formula & space group & case & method & remark & result & experiment \\
\hline
(110)-oriented B1 cesium chloride surface & - & 9.7 Å thick layer & PBEsol & - & γ$_{surf}$ 0.20 J m⁻² & - \\
MoSeTe & P63mc & - & rVV10 & - & hole effective mass m$_{h}$* harmonically averaged over directions 1.137 mₑ; arithmetic mean of the Voigt and Reuss shear moduli 29.06 GPa; modulus of elasticity (Hill average) 71.87 GPa; second-order elastic constant C$_{11}$ 135.4 GPa; second-order elastic constant C$_{12}$ 35.08 GPa & - \\
AlGaNP & #160 & neutral Al on the P site, 28-atom supercell, elemental reference states & AM05 & doubtful: it includes the strain energy of another functional's geometry & ΔE$_{f}$ 1.87 eV & - \\
Cd2SnO4 & Pbam & - & optB88-vdW & - & calculated energy band gap 0.25 eV & - \\
(0001)-oriented hexagonal sodium antimonide surface & - & 9.5 Å thick layer & PBE & - & CBM depth below vacuum 2.30 eV & Na3Sb (hexagonal, P63/mmc): electron affinity = 2.5 eV (n-type photocathode) \\
ordered W$_{0.5}$Mo$_{0.5}$GeSi & #65 & - & PET-OMAD-S (machine-learned potential) & - & V/N 14.1 Å³/atom & - \\
Al6PAs5 & Pm & - & HSE03 & - & calculated largest energy gap near the Fermi level 1.850 eV; calculated energy separation between the highest filled and lowest empty states 1.850 eV & - \\
zinc-blende ZnSe & F-43m & (110) surface, 6.0 Å film & PBE & - & CBM depth below vacuum 3.79 eV & electron affinity = 4.12 eV ((110) face, photoemission ionisation energy minus band gap) \\
Sn2Si2SO7 & Cm & - & PBE & - & hole effective mass m$_{h}$* harmonically averaged over directions 1.050 mₑ & - \\
InTe & Fm-3m & (110) surface, 17.4 Å film & MACE-MPA-0 (machine-learned potential) & - & γ$_{surf}$ 0.20 J m⁻² & - \\
Se$_{2}$S & #5 & - & PBE+D3(BJ) & - & effective mass of electrons 0.19 mₑ & - \\
tungsten molybdenum nitride W$_{2}$MoN$_{3}$ & #187 & - & PBE & - & electronic DOS in a window of about ±0.4 eV centered on the Fermi energy 0.532 states/eV per atom & - \\
ordered In$_{0.2}$Al$_{0.8}$Sb & #8 & - & r2SCAN & - & a 7.661 Å; lattice parameter b 4.424 Å; cell length c 18.24 Å & - \\
Hf3S4Se2 & - & sheet & r2SCAN & doubtful & IP 6.24 eV & - \\
Sb$_{2}$Se$_{2}$Te & #160 & free-standing 2D crystal, layer count 2 & PET-OMat-S+D3(BJ) (machine-learned potential) & - & cleavage energy 0.42 J m⁻² & - \\
BaSrZn2O2S2 & Amm2 & (010) surface, 5.8 Å film & r2SCAN & - & calculated minimum direct band gap 2.444 eV & - \\